Calculated properties

rhombohedral YbTlSSe [R3m, rhombohedral] / MACE-MPA-0 (machine-learned potential) / volume: 25.8 Å³ per atom
Ni7AuIn4 [P-6m2], at 8 GPa / MACE-MPA-0 (machine-learned potential) / volume: 14.2 Å³ per atom
orthorhombic Li₂MoFe₃O₈ [Cmc2₁, orthorhombic] / PBE+U / volume: 10.7 Å³ per atom
Sn4SSe2Te [Pmmm] / PBEsol / volume: 26.7 Å³ per atom
CuPt-ordered Ga2AsSb [R3m], +2.4% biaxial strain in the (11-20) plane / PET-OMat-S (machine-learned potential) / volume: 27.9 Å³ per atom
alpha-PbO2-type germanium(IV) oxide / PBEsol / volume: 9.2 Å³ per atom [lab value: GeO2 (P42/mnm): volume 9.20 Å³/atom (diffraction)]
cubic GeSiO₄ [F4̄3m, cubic] / SevenNet-l3i5 (machine-learned potential) / volume: 19.1 Å³ per atom
MnVO3 [R-3], at 6 GPa / PET-OMat-S (machine-learned potential) / volume: 10.7 Å³ per atom
trigonal CV₂ [P3̄m1, trigonal] / PBEsol / volume: 10.6 Å³ per atom [lab value: CV2 (Pbcn): volume 10.99 Å³/atom (diffraction)]
Pd3Cd7 [Im-3m] / PBEsol / volume: 20.4 Å³ per atom
GeC7 [P-43m] / PBE+D3(BJ) / volume: 7.1 Å³ per atom
zinc-blende aluminium arsenide, -3% isotropic strain within the (110) plane / PET-OMAD-S (machine-learned potential) / volume: 22.0 Å³ per atom [lab value: unstrained AlAs (F-43m): volume 22.67 Å³/atom (diffraction)]